Calculations on C6H6N4O2 (space group P-1) (+3% biaxial strain in the (001) plane) with r2SCAN+D3(BJ) yield an atomic volume of 9.2 Å³/atom. In the lab, unstrained C6H6N4O2 (P-1) shows a volume of 9.31 Å³/atom (153 K, diffraction).

Calculations on CoTa (space group #63) with HSE06 yield an atomic volume of 14.0 Å³/atom.

Calculations on CuPbAsS4 (space group #82) (I-4 ordering, 100% unlike pairs) with r2SCAN yield an atomic volume of 25.2 Å³/atom.

With MACE-MPA-0 (machine-learned potential), we obtain for Ni3PtPdCo3 (space group #69) an atomic volume of 12.3 Å³/atom.

Calculations on fcc Ar (space group #225) (under 2 GPa pressure) with LDA yield an atomic volume of 25.6 Å³/atom.

Calculations on CuAg (space group #123) (+1% [100] uniaxial strain) with PBEsol yield an atomic volume of 14.1 Å³/atom.

Calculations on PbCuHf (space group #62) (-2% isotropic strain within the (100) plane) with PBEsol yield an atomic volume of 18.6 Å³/atom.

Calculations on Ni2Pd3CoFe2 (space group #160) with EAM (force field) yield an atomic volume of 12.8 Å³/atom.

With Stillinger-Weber (force field), we obtain for HgCd3Se4 (space group #25) an atomic volume of 27.8 Å³/atom.

With r2SCAN, we obtain for InGa4P2As3 (space group Imm2) (-3% biaxial strain in the (001) plane) an atomic volume of 22.0 Å³/atom.

Calculations on Al2ScBaO6 (space group #148) with OFR2 yield an atomic volume of 14.0 Å³/atom.

Calculations on Zn2Be2MgS5 (space group #160) (R3m ordering, 20% unlike pairs) with CHGNet 0.3.0 (machine-learned potential) yield an atomic volume of 18.4 Å³/atom.